DFT results

Q: What does DFT (r2SCAN) give for a (21-30)-oriented surface of MnS in P6_3/mmc?
A: The specific surface energy is 0.67 J/m².

Task: estimate the DFT (r2SCAN) result for CuGePSe in Pca2_1.
Answer: calculated minimum direct band gap 0.56 eV and calculated Eg^SOC 0.45 eV

Task: estimate the r²SCAN+U result for NiSeO4 in Cmcm.
Answer: mean atomic volume 11.7 Å³ per atom
Experimentally, it has a volume of 11.58 Å³/atom (diffraction).

Task: estimate the the RPA on formation and cohesion (on r²SCAN's orbitals) result for Cu2SnS3 in Cc.
Answer: E_coh (RPA) 3.44 eV atom⁻¹

Task: estimate the DFT (r2SCAN) result for Ca2NdRuO6 in Pc.
Answer: ΔHf -2.71 eV atom⁻¹

Task: estimate the DFT (r2SCAN) result for a (331)-oriented surface of Ta2NbRe in Fm-3m.
Answer: specific surface energy 3.04 J/m²

Task: estimate the DFT (r2SCAN) result for the (10-11) surface of Au2ZnGa2 in P63/mmc.
Answer: specific surface energy 0.77 J/m²

Q: What does r²SCAN+rVV10 give for a (113)-oriented surface of Al2SbAs in P-4m2?
A: The specific surface energy is 0.91 J/m².

Task: estimate the r²SCAN+U result for a (112)-oriented surface of α-MnF4.
Answer: specific surface energy 0.25 J/m²

Q: What does DFT (r2SCAN) give for Ti6Ga2C in P-3m1?
A: The mean atomic volume is 15.1 Å³ per atom.

Q: What does the RPA on the bulk modulus (on r²SCAN's orbitals) give for Ni6SnTe2 in I-4m2?
A: The bulk modulus in the random-phase approximation is 113.5 GPa.

Q: What does G₀W₀@HSE06 give for BiInS3 in P21/m?
A: The smallest direct quasiparticle gap from G0W0 on top of HSE06 is 2.09 eV and the Eg^dir − Eg (HSE06+G0W0) is 0.15 eV.
Experiment gives BiInS3 (Pnma) a band gap of 1.3 eV (film, 500 nm, optical absorption).